DFT results

orthorhombic Na₂Si₂S₅ (space group Cmcm); r2SCAN; average volume per atom: 23.5 Å³/atom [measured: volume 23.18 Å³/atom (diffraction)]
scheelite-type AgIO₄; r2SCAN; net spin moment: 0.00 μB/atom
triclinic PSOF₇ (space group P1); r2SCAN+D4; E_f: -2.32 eV/atom
La2Mg3Bi4 (space group P-3m1); r2SCAN+rVV10; E_f: -0.73 eV/atom
orthorhombic TbCuZn (space group Imm2); PBE; E_f: -0.33 eV/atom
Ta2Fe3P (space group P63/mmc); r2SCAN; net spin moment: 0.00 μB/atom
monoclinic Sr₂ZnMoO₆ (space group P2₁/c); r2SCAN+U; net spin moment: 0.00 μB/atom
tetragonal Li₂HgCl₄ (space group I-42m); HSEsol; net spin moment: 0.00 μB/atom
rhombohedral NaGdO₂ (space group R-3m); r2SCAN; net spin moment: 0.00 μB/atom
orthorhombic CoOsO₄ (space group Cmmm); r2SCAN; calculated density: 8.99 g/cm3; ΔE vs. competing phases: -18 meV/atom; energy of cohesion: 5.24 eV/atom; N(EF): 0.26 per eV per atom
tetragonal Li₂CaAs₂ (space group I4/mmm); r2SCAN; average volume per atom: 19.1 Å³/atom
BiMgO2Cl (space group P21/m), (001) surface; r2SCAN+rVV10; IP: 7.32 eV
hexagonal KNbS₂ (space group P-6m2); r2SCAN; energy change ΔE on giving off solid S: 2.42 eV/atom; weight loss as sulfur in the first decomposition step: 4.1 %
rhombohedral Al₃O₄F (space group R-3); r2SCAN+rVV10; calculated band gap Eg: 7.22 eV
rhombohedral Nd₂O₃ (space group R-3c); r2SCAN; E_f: -3.59 eV/atom [measured: Nd2O3 (P-3m1): formation enthalpy -1807 kJ/mol (powder, 298.15 K, assessed combustion and solution calorimetry)]
orthorhombic LiNbO₃ (space group Fmm2); r2SCAN; average volume per atom: 16.9 Å³/atom [measured: LiNbO3 (R3c): volume 10.62 Å³/atom (diffraction)]